First-principles data

r²SCAN run on ordered In0.5Al0.5P (space group No. 160), under uniaxial strain of +1.2% in the [11-20] direction finished: directionally averaged hole effective mass (harmonic mean) = 0.292 m0, E_strain = 1.120 meV/atom, uniaxial normal stress (compression negative) = 1.292 GPa
LDA+U run on VSr2ScO6 (space group No. 123) finished: computed energy band gap = 0.00 eV
GGA-PBEsol run on MoVTaO8 (space group No. 8), under uniaxial strain of -1% in the [001] direction finished: computed energy band gap = 1.10 eV
GGA-PBEsol run on NaAgGa2S4 (space group C2/m), at 1 GPa finished: me* = 0.41 m0
GGA-PBE run on WTiO5 (space group No. 107), under 20 GPa pressure finished: atomic volume = 14.4 Å3/atom
GGA-PBEsol run on cubic perovskite ZrBaO3, -2.4% [110] uniaxial strain, lateral dimensions fixed finished: mean clamped-ion dielectric constant = 4.948; vs observed: unstrained ZrBaO3 (Pm-3m): electronic permittivity = 4
revPBE+D3(BJ) run on Sr3BaSi4N8 (space group No. 8), -1.5% biaxial strain parallel to (001) finished: directionally averaged hole effective mass (harmonic mean) = 0.809 m0
GGA-PBEsol run on MoHfO5 (space group No. 31), under 2 GPa pressure finished: longest O bond length in the first coordination shell = 2.029 Å, relative change in volume ΔV/V0 = -1.239 %
GGA-PBE run on ordered Mo0.5W0.5O3 (space group No. 99) finished: lowest zone-center optical phonon frequency (negative if imaginary) = -365.2 cm-1
PBE+U run on Hf2ZrTiO8 (space group Pmm2), at 4.5 GPa finished: directionally averaged hole effective mass (harmonic mean) = 1.633 m0
MACE-MPA-0 (machine-learned potential) run on AlSc2N3 (space group No. 15) finished: atomic volume = 10.5 Å3/atom
GGA-PBE run on CoAg (space group R-3m) finished: ΔEf = 0.45 eV per atom
PET-OMat-S (machine-learned potential) run on NaFeAs (space group P4/nmm), -3% biaxial strain in the (001) plane, other dimensions held finished: E_strain = 11.32 meV/atom, ⟨σ∥⟩ (tension positive) = -3.452 GPa
LDA run on ordered WSe1.75Te0.25 (space group No. 8) finished: computed minimum direct band gap = 1.064 eV
GGA-PBEsol run on YAlO3 (space group Imma), +0.75% uniaxial strain along [001] finished: longest Y bond length in the first coordination shell = 2.327 Å, average lateral strain = -0.210 %
GGA-PBEsol run on ZnGeN2 (space group R3m), -1.6% biaxial strain in the (0001) plane finished: E_strain = 6.995 meV/atom, ⟨σ∥⟩ (tension positive) = -6.053 GPa
GGA-PBEsol run on SnAl4O8 (space group No. 12), +1.5% (001) biaxial strain, out-of-plane dimension fixed finished: me* = 0.39 m0
MACE-MPA-0 (machine-learned potential) run on Co3GeSi4 (space group No. 146) (remark: doubtful: it relaxed to a cell whose proportions differ from the given one's by over 8%) finished: elastic constant C11 = 103.8 GPa, elastic constant C12 = 252.6 GPa, elastic constant C13 = 127.2 GPa, elastic constant C33 = 168.4 GPa, elastic constant C44 = -22.18 GPa
GGA-PBE run on HfGeO4 (space group No. 119) (remark: doubtful) finished: directionally averaged hole effective mass (harmonic mean) = 4.034 m0
GGA-PBE run on Ga3YN4 (space group No. 221) finished: atomic volume = 11.5 Å3/atom
GGA-PBEsol run on Sc2AgSiN4 (space group P-6m2) finished: crystal density = 4.785 g/cc, average nearest-neighbour interatomic distance = 1.961 Å, lattice constant a = 3.536 Å, unit-cell parameter c = 9.036 Å, average nearest-neighbor distance at the 5-coordinate Si site = 1.943 Å
GGA-PBEsol run on simple cubic As finished: crystal density = 6.343 g/cc, average nearest-neighbour interatomic distance = 2.697 Å, lattice constant a = 2.697 Å, average nearest-neighbor distance at the 6-coordinate As site = 2.697 Å; vs observed: As (α, rhombohedral, R-3m): density = 5.778 g/cm³
PBE+D3(BJ) run on ordered W0.25Mo0.75S2 (space group No. 44), +1% (010) biaxial strain, out-of-plane dimension fixed finished: computed energy band gap = 0.80 eV
PBE+D3(BJ) run on Bi2Te3-type In2Te3 (space group No. 166) finished: atomic volume = 30.0 Å3/atom; vs observed: In2Te3 (F-43m): volume = 35.18 Å³/atom (diffraction)
CHGNet 0.3.0 (machine-learned potential) run on TaLa2AsO8 (space group No. 8), -3% biaxial strain parallel to (001) finished: atomic volume = 13.0 Å3/atom
SevenNet-0 (machine-learned potential) run on Sn3PbO4 (space group No. 8) (remark: doubtful: it includes the strain energy of another functional's geometry) finished: ΔEf = -1.18 eV per atom
SevenNet-l3i5 (machine-learned potential) run on MoSiC2 (space group No. 186) finished: shear modulus (VRH average) = 64.02 GPa, polycrystalline Young's modulus (Hill) = 178.1 GPa, elastic constant C11 = 401.9 GPa, elastic constant C12 = 202.0 GPa, elastic constant C13 = 196.2 GPa, elastic constant C33 = 455.2 GPa
r²SCAN run on Ta6CN2 (space group P312) finished: DOS within ~0.2 eV of EF = 0.281 states/eV per atom
GFN1-xTB (tight binding) run on HfSi5N8 (space group No. 216) (remark: doubtful) finished: me* = 4.97 m0
GGA-PBE run on VTaC2 (space group No. 123) (remark: without LO-TO splitting) finished: highest-frequency Γ mode without LO–TO splitting = 678 cm-1
HSE run on PbTiTa2Se8 (space group Cm) (remark: doubtful: the step to a band edge, which was taken from another method's bands, may not hold here) finished: computed energy band gap = 0.45 eV
EAM (force field) run on NiCu (space group Pm-3m) finished: atomic volume = 12.1 Å3/atom